DFT results

Formula; Symmetry; Case; Functional; Calculated band gap [eV]; expt.
Si3GeSn2; Imm2; (100) surface, 4.1 Å film, hydrogen-capped; HSE06; 2.18; -
1T-SnSe2; P-3m1, trigonal; atomically thin sheet, 5-layer; LDA (VWN); 0.38; bulk SnSe2 (P-3m1): band gap = 1.02 eV
CrPS4; C2/m, monoclinic; -; HSE06; 2.04; optical gap = 1.4 eV (optical absorption edge)
Ta5NbC2N4; Imm2, orthorhombic; -; PBEsol; 0.00; -
RuCoNi; P21/m; (100) surface, 8.7 Å film; PBEsol; 0.00; -
stishovite (SiO2); P42/mnm, tetragonal; (001) surface, film thickness 5.4 Å; PBEsol; 4.22; bulk SiO2 (P42/mnm): optical gap = 8.75 eV (single crystal, 290 K, optical absorption threshold)
HfSn2S5Se; Cm, monoclinic; atomically thin sheet, thickness 1 layer; PBE+D3(BJ); 0.58; -
Hf2SnSiO8; I-4m2, tetragonal; -; LDA; 3.42; -
(11-20)-oriented InGa2PAs2 surface; P3m1, trigonal; film thickness 8.2 Å; PBE0; 2.49; -
CuInPI; R3m, rhombohedral; -; PBE; 0.68; -
hafnium zirconium selenide Hf3ZrSe8; P2/m, monoclinic; -; HSE06; 0.80; -
yttrium gallium aluminum nitride Y2GaAlN4; Cm, monoclinic; -; HSE06@PBE; 2.41; -
RbSn3; P63/mmc; (0001) surface, 8.1 Å film; PBEsol; 0.00; -
Pd6SiGe2; P-6, hexagonal; -; PBE; 0.00; -
thallium strontium lead iodide Tl2SrPbI6; C2/m, monoclinic; -; HSE06@PBE; 3.08; -
LiGaGe; P63mc; (11-20) surface, 8.4 Å film; LDA; 0.00; -